DFT results

silver bifluoride [P6_3/mmc], +0.8% isotropic strain within the (0001) plane by MACE-MPA-0 (machine-learned potential) → energy difference ΔE with respect to the unstrained lattice 0.143 meV per atom, mean in-plane stress (negative in compression) 0.191 GPa
Co16RuFe [C2/m] by r2SCAN+rVV10 → density of states N(E) averaged over approximately E_F ± 0.4 eV 0.734 states/eV per atom, spin polarization near E_F -60.39 %, largest local magnetic moment (spin contribution) 2.987 μB
D019 Fe3Ga [P63/mmc] by PBEsol+SOC → magnetic moment 1.59 μ_B/atom
TiZnCu2S4 [I-4] by HSE06 → electron band mass 0.76 m_0
C4H6Cl10Si4 [P-1], 4 GPa by LDA → volume per atom 14.2 A^3/atom [experiment: C4H6Cl10Si4 (P-1) at ambient pressure: volume = 18.94 Å³/atom (293 K, diffraction)]
SnAl2ZnO6 [R3], R3 ordering, 23% unlike pairs by HSE06 → energy relative to the R3 ordering with 100% unlike pairs 36.27 meV per atom
Pt3Mn [P4/mmm], +0.8% isotropic strain within the (001) plane by PBEsol → magnetic moment 0.00 μ_B/atom [experiment: unstrained Pt3Mn (Cu3Au type, Pm-3m): saturation moment per atom = 1.01 μB (0 K, ordered state)]
Sn2RbCsO3 [R-3m] by LDA → E_form -1.73 eV/atom
ordered W0.5Mo0.5O3 [R3m], -1.5% isotropic strain within the (0001) plane by r²SCAN → electron band mass 0.77 m_0
La6SbPO6 [Cm] by BEEF-vdW → computed smallest direct gap 0.765 eV
LaAlGa2O6 [R-3] by HSE06+BSE → BSE refractive index at 589 nm 1.931
Zn3Cd2MgTe6 [Cm], -1.5% isotropic strain within the (010) plane by HSE06 → computed smallest direct gap 1.865 eV
Pt3Nb [Pm-3m] by optB88-vdW → volume per atom 16.1 A^3/atom [experiment: Pt3Nb (P21/m): volume = 15.35 Å³/atom (diffraction)]
PbScGd [I4/mmm] by PBEsol → E_form -0.53 eV/atom
NaClF6 [R-3] by PBEsol (remark: doubtful: two programs disagree under PBEsol) → refractive index at a wavelength of 193 nm 2.589, extinction coefficient k at 193 nm 1.280
CuNiLaSi2 [P4/nmm], +1% isotropic strain within the (001) plane by PBEsol → volume per atom 16.3 A^3/atom
CoTi2 [Fd-3m] by r²SCAN → density of states N(E) averaged over approximately E_F ± 0.4 eV 1.117 states/eV per atom
Sn4AlC2Se [P-6m2] by HSE06 (remark: doubtful: it includes the strain energy of another functional's geometry) → E_form 0.74 eV/atom
Pt2Sn3Te10 [P-3m1] by r2SCAN+D3(BJ) → density of states N(E) averaged over approximately E_F ± 0.4 eV 0.354 states/eV per atom
Al2CuNi3 [P3m1] by HSE06 → lowest Γ-point phonon frequency excluding acoustic modes (imaginary reported as negative) 75.63 cm⁻¹
zirconia [Pnma], constrained to the TiO2 lattice by PBEsol (remark: doubtful) → harmonic mean of the directional hole effective masses 2.158 m_0
VTiO4 [I-4m2] by CHGNet 0.3.0 (machine-learned potential) (remark: without LO-TO splitting) → ω_max(Γ) 472 cm⁻¹
ordered Mg0.75Hg0.25Se [Pmm2], constrained to the Cd3HgSe4 lattice by PBEsol → bulk modulus B_0 37 GPa
AlNbF3 [Pm-3m] by r²SCAN → density of states N(E) averaged over approximately E_F ± 0.2 eV 1.312 states/eV per atom
Zn5MgS3Te3 [P3m1] by r²SCAN → a 4.094 Å, unit cell dimension c 20.33 Å, density 4.671 g/cc, mean nearest-neighbor separation 2.446 Å
MnCd4Se4Te [I-4] by PBEsol → magnetic moment 0.50 μ_B/atom
CdIr2Ga2 [P4/mbm] by HSE06 (remark: doubtful: it includes the strain energy of another functional's geometry) → E_form -0.42 eV/atom
Al4CuPt2 [R-3m] by GAM → volume per atom 15.5 A^3/atom
ordered Hg0.25Mg0.75S [R3m] by PBEsol (remark: doubtful) → one-third of the trace of the high-frequency dielectric tensor 5.261, static refractive index n(0) averaged over directions 2.294
Nb2MoNi [P4/mmm] by PET-OMat-S (machine-learned potential) → Voigt–Reuss–Hill shear modulus 54.33 GPa, E_Hill 148.8 GPa, single-crystal elastic constant C11 287.9 GPa, single-crystal elastic constant C12 161.8 GPa, single-crystal elastic constant C13 132.6 GPa, single-crystal elastic constant C33 277.9 GPa
CrRbTeO6 [P312] by HSE06 → largest local magnetic moment (spin contribution) 1.183 μB
WTaSSe3 [P-3m1], 8 GPa by r2SCAN+D3(BJ) → computed band-gap energy 0.00 eV